Simulation summary

According to rev-vdW-DF2, dimorphite (As4S3) in Pnma, #62 has a volume per atom of 26 A^3/atom. In experiments on As4S3 (Pnma), the volume is 26.28 Å³/atom (diffraction). At the PBE0 level, NaAlGe in P4/nmm, #129 shows a volume per atom of 21 A^3/atom. When it is measured, the volume is 21.46 Å³/atom (diffraction). At the revPBE+D3 level, thortveitite-type Mn2P2O7 (remark: D3 may have made this false; of the electrons alone, at long wavelengths) shows an optical index n of 1.85 and an optical anisotropy Δn of 0.0583. In the lab, it shows a refractive index of 1.695 (at 589 nm). According to r2SCAN+D4, Zn3P2S8 in P-4n2 has a volume per atom of 21 A^3/atom. When Zn3P2S8 (P-4n2) is measured, the volume is 21.31 Å³/atom (diffraction). At the r2SCANh level, rock-salt PbSe in Fm-3m, #225 shows a calculated minimum vertical gap between the valence and conduction bands of 0.99 eV. Measurements on it find a smallest direct gap of 0.29 eV (rocksalt, 300 K, direct). At the optB88-vdW level, A15 V3Si shows a spin contribution to the V magnetic moment of 0.00 μB. At the r2SCAN+D4 level, Cr5Ge3 in I4/mcm shows a volume per atom of 15 A^3/atom. According to r2SCAN, chalcopyrite MgSiP2 has a volume per atom of 21 A^3/atom. In the lab, it shows a volume of 20.65 Å³/atom (diffraction). At the HSEsol level, Na2Be4(B2O5)(BO3)2 in P1, #1 shows a volume per atom of 9 A^3/atom. At the PBE0 level, Pb2(VO)3(SeO3)5 in Pnma shows a volume per atom of 15 A^3/atom. When it is measured, the volume is 14.74 Å³/atom (293 K, diffraction). According to HSE06, BaTiSi3O9 in P-6c2, #188 has a C33 of 227 GPa, a C44 of 60.0 GPa and a C66 of 64.0 GPa. At the vdW-DF3-opt2 level, NaCl-type BaSe shows an isotropic shear modulus of 22.8 GPa, a polycrystalline Young's modulus E of 57.5 GPa, a ν (polycrystalline) of 0.259, a C11 of 94.6 GPa, a C12 of 12.4 GPa and a C13 of 12.4 GPa. According to BEEF-vdW, Mo has a volume per atom of 16 A^3/atom. Experimentally, it has a volume of 15.59 Å³/atom (diffraction). According to PBE0, NaLiHSiB3O8 in P21/c, #14 has a bulk modulus B_0 of 56 GPa. According to PBE+D3, Heusler Ni2HfAl in Fm-3m, #225 has a volume per atom of 14 A^3/atom. According to PBEsol, Reuss's bound at 300 K, on the crystal relaxed again in that, wurtzite CdSe in P63mc has a bulk modulus B_0 of 51 GPa. Experimentally, it has a bulk modulus of 53 GPa (wurtzite).